Formula & Space group & System & observed & Theory & Remark & Result \\
\hline
orthorhombic ordered In$_{0.6}$Ga$_{0.4}$P$_{0.4}$As$_{0.6}$ & Imm2 & (010) in-plane biaxial strain of -2.4% & - & HSE06 & - & a 4.023 Å; c 28.66 Å; ρ$_{calc}$ 5.281 g/cm^3; nearest-neighbor distance averaged over all atoms 2.478 Å; shortest bond length from P to its first coordination sphere 2.382 Å; longest P bond length in the first coordination shell 2.539 Å \\
orthorhombic In$_{5}$GaP$_{5}$Sb & Pmm2 & - & - & MACE-MPA-0 (machine-learned potential) & - & polycrystalline shear modulus in the Voigt-Reuss-Hill approximation 25.10 GPa; VRH Young's modulus 66.30 GPa; Poisson's ratio ν$_{H}$ in the Hill approximation 0.321; estimated Vickers hardness (empirical correlation) 3.791 GPa; isotropic aggregate V$_{P}$ 4.497 km/s; shear sound speed (polycrystalline) 2.311 km/s \\
cubic Sr$_{3}$SiO & Pm-3m & keeping the Ca$_{3}$SiO lattice & - & HSE06 & - & density of states N(E) averaged over approximately E$_{F}$ ± 0.2 eV 0.017 states/eV per atom \\
monoclinic C$_{2}$H$_{12}$F$_{6}$N$_{6}$Ti & C2/m & pressurized to 8 GPa & - & HSE06+D3(BJ) & - & calculated band gap 4.31 eV \\
rhombohedral V$_{3}$Re$_{3}$Sb$_{2}$ & R32 & - & - & PBEsol & - & cell volume per atom 15.0 Å³ per atom \\
trigonal NaBaLaBr$_{6}$ & P3 & (0001) in-plane biaxial strain of +0.5% & - & HSE06 & doubtful & directional harmonic mean hole mass ⟨1/m$_{h}$*⟩⁻¹ 0.895 m₀ \\
monoclinic AuSbSe & C2/m & pressurized to 4 GPa & - & BEEF-vdW & - & density of states N(E) averaged over approximately E$_{F}$ ± 0.2 eV 0.269 states/eV per atom \\
chalcopyrite ZnGeP2 & I-42d & - & smallest direct gap 2.37 eV (chalcopyrite, 298 K) & r2SCAN0 & - & calculated smallest direct gap 2.861 eV \\
trigonal Ca$_{2}$ZnO$_{3}$ & P-3m1 & - & - & HSE06 & - & ΔE$_{f}$ -2.45 eV atom⁻¹ \\
Cs4RbKBi2 & P-62m & - & - & N12 & doubtful: it includes the strain energy of another functional's geometry & total energy with respect to the P-6m2-ordered phase -0.833 meV atom⁻¹ \\
Zr2Au2Al3Ga & Fmmm & - & - & r2SCAN & - & cell volume per atom 17.4 Å³ per atom \\
monoclinic Mg$_{3}$Y$_{2}$Co$_{2}$ & C2/m & (010) in-plane biaxial strain of +1.5% & - & MACE-MPA-0 (machine-learned potential) & - & cell volume per atom 21.2 Å³ per atom \\
orthorhombic Cs$_{2}$Te$_{3}$ & Cmc2$_{1}$ & uniaxially strained by +1% along [100] & - & r2SCAN & - & longest Cs bond length in the first coordination shell 4.144 Å; avg. transverse strain ε$_{T}$ -0.273 % \\
HfIrPd & Cmcm & - & - & SevenNet-0 (machine-learned potential) & doubtful: it relaxed to a cell whose proportions differ from the given one's by over 8% & cell volume per atom 16.9 Å³ per atom \\
cubic NaTaO$_{3}$ & - & - & NaTaO3 (orthorhombic perovskite, Pnma): band gap 4.0 eV & B3LYP & - & calculated band gap 4.05 eV \\
trigonal Pd$_{2}$Zn$_{3}$ & P-3m1 & (0001) in-plane biaxial strain of +1% & - & PBEsol & - & density of states N(E) averaged over approximately E$_{F}$ ± 0.2 eV 0.369 states/eV per atom; energy relative to the unstrained structure 1.498 meV atom⁻¹; half-trace of the in-plane stress tensor (compression negative) 2.009 GPa \\
monoclinic ordered Sc$_{0.75}$Al$_{0.25}$N & P2/m & (100) in-plane biaxial strain of +1.5% & - & PBEsol & doubtful: the gap is so narrow that the bands may be crossed or inverted & calculated smallest direct gap 0.103 eV \\
rhombohedral RaMoF$_{6}$ & R-3m & - & - & LAK & doubtful: it includes the strain energy of another functional's geometry & ΔE$_{f}$ -3.43 eV atom⁻¹ \\
monoclinic C$_{24}$H$_{16}$S$_{2}$ & P2$_{1}$/c & pressurized to 1 GPa & - & DD-r2SCANH & - & calculated band gap 3.08 eV \\
tetragonal K$_{2}$NiH$_{4}$ & I4/mmm & - & - & HSE06 & - & a 5.754 Å; c 7.405 Å; ρ$_{calc}$ 1.909 g/cm^3; nearest-neighbor distance averaged over all atoms 1.894 Å; shortest bond length from Ni to its first coordination sphere 1.534 Å; longest Ni bond length in the first coordination shell 1.534 Å \\
monoclinic LaPdAl & C2/m & - & - & AM05 & - & density of states N(E) averaged over approximately E$_{F}$ ± 0.2 eV 0.522 states/eV per atom \\
orthorhombic ScPtAlGe & Cmcm & - & - & vdW-DF3-opt2 & doubtful: it includes the strain energy of another functional's geometry & ΔE$_{f}$ -0.87 eV atom⁻¹ \\
Co2Al5 & P63/mmc & - & volume 13.67 Å³/atom (diffraction) & EAM (force field) & doubtful: the cells may differ in a second way, such as a distortion that only some of them made, so their differences needn't come from the stated change & cell volume per atom 13.4 Å³ per atom \\
monoclinic NbWMoSe$_{6}$ & Cm & (010) in-plane biaxial strain of -3% & - & r2SCAN+D3(BJ) & - & density of states N(E) averaged over approximately E$_{F}$ ± 0.2 eV 0.392 states/eV per atom; energy relative to the unstrained structure 15.41 meV atom⁻¹; half-trace of the in-plane stress tensor (compression negative) -4.189 GPa \\